DFT results

r2SCAN run on beta-calcium metal finished: volume per atom = 43 A^3/atom; vs measured: Ca (Fm-3m): volume = 43.63 Å³/atom (299 K, diffraction)
SevenNet-l3i5 (machine-learned potential) run on Pb2ZrHfO6 [Cm] finished: volume per atom = 15 A^3/atom
PBE run on ScH2Cl [P6/mmm] finished: volume per atom = 14 A^3/atom
PBE+D3(BJ) run on CuPt-ordered Ga2SbAs finished: volume per atom = 26 A^3/atom
LDA run on NbW3 [P4/mmm] finished: volume per atom = 16 A^3/atom
PBEsol run on MgAl [R-3m], -3% uniaxial strain along [1-100] finished: volume per atom = 19 A^3/atom
PBE+U run on Cr4MnO10 [C2/m] finished: volume per atom = 13 A^3/atom
r2SCAN+rVV10 run on Cd4S2TeSe [P4mm] (remark: doubtful: it relaxed to a cell whose proportions differ from the given one's by over 8%) finished: volume per atom = 23 A^3/atom